crystal, space group, system, theory, remark, result, expt.
C2ONSF, Pca21, -, r²SCAN+D4, -, lattice energy UL 50.9 kJ/mol, -
Sr4Ni3C5, #12, -, r2SCAN, -, cell volume per atom 17.7 Å^3/atom, -
LaAgO2, #166, -, HSE06, -, calculated minimum direct band gap 4.28 eV, -
SrCuO2, Cmcm, -, r²SCAN+U+rVV10, -, calculated VBM–CBM gap 1.82 eV, "band gap 1.42 eV (single crystal, 300 K, polarized absorption)"
Mg8Pd2Pt, #71, -, r2SCAN, -, D_calc 4.98 g/cm³; formation energy ΔEcp relative to the most competing phases 32 meV atom⁻¹; E_coh per atom 3.00 eV atom⁻¹; DOS at the Fermi level 0.28 per eV per atom, -
Nb3Mn7FeIn, P3m1, -, r2SCAN, -, cell volume per atom 14.4 Å^3/atom, -
Ca2AgZn3, #8, -, r2SCAN, -, compression modulus 52 GPa, -
In3VO6, #206, -, r²SCAN+U, -, D_calc 6.56 g/cm³; formation energy ΔEcp relative to the most competing phases 33 meV atom⁻¹, -
Ni2MnGa, I4/mmm, -, r2SCAN, -, heat of formation -0.39 eV atom⁻¹, "Ni2MnGa (Fm-3m): formation enthalpy -119 kJ/mol (give or take 0.04, by high-temperature direct reaction calorimetry)"
Fe14GaSi, #123, -, r2SCAN, -, D_calc 7.63 g/cm³; formation energy ΔEcp relative to the most competing phases 64 meV atom⁻¹; E_coh per atom 4.59 eV atom⁻¹; DOS at the Fermi level 0.49 per eV per atom, -
Fe3Al2Si4, #63, "(112) face, spin-unpolarized", r2SCAN, -, work function 4.53 eV, -
Ni2Pd13, #2, -, "PBEsol+DMFT at 600 K with a fixed double counting, paramagnetic", -, "calculated paramagnetic-phase band gap from dynamical mean-field theory 0.0 eV; DMFT mass enhancement 1.43; DMFT electronic specific heat coefficient per formula unit 118.0 mJ/(mol K²); largest DMFT instantaneous local moment m_inst along the spin quantisation axis 1.08 μ_B; maximum persistent local moment μ_loc (one Cartesian component, paramagnetic DMFT) 0.71 μ_B", -
B1 CaTe, -, -, r2SCAN, -, heat of formation -1.93 eV atom⁻¹, "formation enthalpy -263.6 kJ/mol (B1, 298.15 K)"
TiHg, #123, -, the RPA on formation and cohesion (on r²SCAN's orbitals), from hcp Ti, RPA formation energy -0.067 eV atom⁻¹, -
LiAg2F4, #70, (111) face, r2SCAN, -, work function 6.22 eV, -
Mg2P2Se6, #148, -, "diffusion Monte Carlo on cohesion (with LDA's fixed nodes, against r²SCAN+rVV10)", -, DMC correction to the cohesive energy -0.15 eV atom⁻¹, -